Computed values

Q: What does r2SCAN0 give for perovskite OsNaO3?
A: The spin magnetic moment of Os is 1.31 Bohr magnetons.
As measured, OsNaO3 (Pnma) has an ordered moment of 1 μB (perovskite, for Os).